HSE06 predicts that Ba8MgCr2TiRu4O24 [#123] has a theoretical band gap of 1.83 eV.
As measured, CdSnAs2 (I-42d) has a Young's modulus of 75.3 GPa. r²SCAN+rVV10 gives cadmium tin arsenide [#33] a shear modulus of 25 GPa and a Young's modulus of 65 GPa.
HSE06 predicts that NaMo3Se3 [#176] has a theoretical least direct gap of 0.47 eV.
r²SCAN+U gives La2CuAlO6 [#14] a magnetic moment of 0.00 μB per atom.
r²SCAN+rVV10 gives LaYHfSe5 [#19] a formation energy of -1.99 eV per atom.
r2SCAN predicts that Zn4CO [#164] has a magnetic moment of 0.00 μB per atom.
In experiments on BaV13O18 (R-3), the volume is 10.09 Å³/atom (diffraction). HSE06 gives BaV13O18 [#148] a volume of 10.6 Å³ per atom.
r²SCAN+rVV10 predicts that GeTaS4 [#121] has a formation energy of -0.58 eV per atom.